- ordered W0.5Mo0.5O3 (space group P2_1/m, monoclinic), ε_biax = +2.25% in the (001) plane, all other strains zero: DFT (LDA) calculated bandgap energy 1.3 eV
- ordered Sn0.25Si0.75C (space group P-43m, cubic): PBE0@PBE calculated bandgap energy 3.2 eV
- Zn4SO7 (space group F-43m, cubic): r2SCAN+rVV10 calculated bandgap energy 0.0 eV
- Mo3PtSe5Te3 (space group P3m1, trigonal): DFT-PBE calculated bandgap energy 0.0 eV
- InGeSbTe4 (space group I-4m2, tetragonal), under 2 GPa: DFT (r2SCAN) calculated bandgap energy 0.0 eV
- SrAl4 (space group I4/mmm): DFT-PBE calculated bandgap energy 0.0 eV
- ordered W0.5Mo0.5Se2 (space group P-6m2, hexagonal): GLLB-SC calculated bandgap energy 1.2 eV [measured: W0.5Mo0.5Se2 (monolayer, P63/mmc): optical gap = 1.65 eV (monolayer, 12 K, photoluminescence)]
- SnGe (space group P63mc), at 4.5 GPa: DFT-PBE calculated bandgap energy 0.0 eV
- rutile-type MnF2, under biaxial strain of +2.4% in the (001) plane: PW91 (remark: not the ground state) calculated bandgap energy 1.6 eV [measured: unstrained MnF2 (rutile, P42/mnm): band gap = 9.0 eV]
- AlGa3P2As2 (space group Amm2, orthorhombic), uniaxially strained by +1.2% along [010]: HSE06@PBE calculated bandgap energy 1.7 eV
- intermetallic TiNbCo6 (space group P-6m2, hexagonal), [0001], [1-100] shear strain component = +2.25%: revTPSS calculated bandgap energy 0.0 eV
- potassium copper arsenide KCu4As2 (space group R-3m, rhombohedral): DFT-PBEsol calculated bandgap energy 0.0 eV